beta-Ga2Se3 [Cc] (-2% uniaxial strain along [001]) was studied in DFT-HSE06, where its theoretical band gap equals 2.12 eV. As measured, unstrained Ga2Se3 (β, Cc) has a band gap of 2.04 eV (77 K, indirect, electroabsorption).

Within DFT-PBEsol, monoclinic lanthanum vanadium oxide (LaV2O6) [C2/m] (on the lattice of ScV2O6) is found to have a theoretical band gap of 0.00 eV.

tetragonal EuGeLi2S4 [I-42m] (+1.5% biaxial strain in the (100) plane) was studied in DFT-PBEsol, where its theoretical band gap equals 0.00 eV. When unstrained EuGeLi2S4 (tetragonal, I-42m) is measured, the band gap is 2.54 eV.

SrAg4Zn [P-6m2] (+3% biaxial strain in the (0001) plane) was studied in HISS, where its theoretical band gap equals 0.00 eV.

Within PBEsol+DMFT, Ti3Se2Te4 [P-3m1] is found to have a theoretical band gap of 0.00 eV.

tetragonal ordered Hf0.5Zr0.5PtPd2 [P4/mmm] was studied in TPSS, where its theoretical band gap equals 0.00 eV.

tetragonal intermetallic Zr2Co2Sn [P4/mbm] (+3% uniaxial strain along [001]) was studied in DFT-r2SCAN, where its theoretical band gap equals 0.00 eV.

Hf4C3Se [Cmmm] was studied in DFT-PBEsol, where its theoretical band gap equals 0.00 eV.

monoclinic I2PbSeSr4 [P2/m] was studied in DFT-HSE06, where its theoretical band gap equals 0.32 eV.

Within DFT-PBEsol, alpha-SV3 is found to have a theoretical band gap of 0.00 eV.

triclinic AlAsSSe3 [P1] (+1.6% uniaxial strain along [010]) was studied in HISS, where its theoretical band gap equals 2.45 eV.

monoclinic intermetallic TiNiCu2 [P21/m] was studied in DFT (LDA), where its theoretical band gap equals 0.00 eV.

Within DFT (LDA), monoclinic C6F4I2 [P21/c] (-1% biaxial strain in the (001) plane) is found to have a theoretical band gap of 3.07 eV.

trigonal ordered In0.25Ga0.375Al0.375P [P3m1] was studied in GW (G0W0 from HSE06), where its theoretical band gap equals 2.11 eV.

hexagonal intermetallic K2Ag [P6/mmm] was studied in DFT (LDA), where its theoretical band gap equals 0.00 eV.

Within DFT-r2SCAN, orthorhombic barium copper oxide (BaCu2O3) [Cmmm] (+0.5% biaxial strain in the (001) plane) is found to have a theoretical band gap of 0.00 eV.

Within DFT-HSE06, tetragonal intermetallic Ti4CoCu8Al3 [P4/mmm] (at 12 GPa) (remark: doubtful: the cell isn't fully relaxed) is found to have a theoretical band gap of 0.00 eV.

orthorhombic vanadium tungsten oxide (V2W3O12) [Pbcn] was studied in AM05, where its theoretical band gap equals 0.00 eV.

orthorhombic AlGaNP [Pmn21] was studied in CAM-B3LYP, where its theoretical band gap equals 3.31 eV.

Within rVV10, orthorhombic cadmium tin fluoride (Cd3SnF2) [Cmcm] (at 1 GPa) is found to have a theoretical band gap of 0.00 eV.

Within DFT-HSE06, Cs2InBr4Cl [I4mm] is found to have a theoretical band gap of 3.93 eV.

triclinic CF5NS2 [P-1] (+2% biaxial strain in the (100) plane, other dimensions held) was studied in r²SCAN0, where its theoretical band gap equals 5.73 eV.

tetragonal copper scandium sulfide (CuScS2) [P-4m2] was studied in r²SCANh, where its theoretical band gap equals 2.21 eV. Measurements on CuScS2 (P3m1) find a band gap of 2.05 eV (powder, diffuse reflection spectroscopy).

Within r²SCAN+rVV10, monoclinic platinum tantalum bromide (PtTaBr6) [C2/m] is found to have a theoretical band gap of 0.00 eV.

Within HSE06@PBE, cubic cesium strontium hydride (CsSrH3) [Pm-3m] (+2% uniaxial strain along [001]) is found to have a theoretical band gap of 3.79 eV.

Within HSE06+D3(BJ), trigonal Pt2Se3Te3Ti [P31m] is found to have a theoretical band gap of 0.42 eV.

Within DFT-PBEsol, TaNbPt [Fmmm] (on the lattice of TaNbNi) is found to have a theoretical band gap of 0.00 eV.

Within GW (G0W0 from HSE06), orthorhombic ordered In0.6Al0.4P0.6Sb0.4 [Imm2] (+1% uniaxial strain along [100]) is found to have a theoretical band gap of 1.29 eV.

Within r²SCAN+D4+SOC, triclinic Al5AsGaSb5 [P1] is found to have a theoretical band gap of 1.05 eV.

triclinic ordered FeSi4As1.5P2.5 [P1] (P1 order with 58% unlike pairs) was studied in HSEsol, where its theoretical band gap equals 1.78 eV.

Within BEEF-vdW, RuAlO4 [P21/c] is found to have a theoretical band gap of 0.00 eV.

triclinic As3B4GaPSb [P1] (at 6 GPa) was studied in r²SCAN0, where its theoretical band gap equals 2.23 eV.